Calculated properties

When tetragonal BiOBr in P4/nmm is calculated with HSE06+D3, the theoretical electronic band gap is 3.01 eV. Experiment gives it a band gap of 2.92 eV (experimental value quoted from Springer Materials).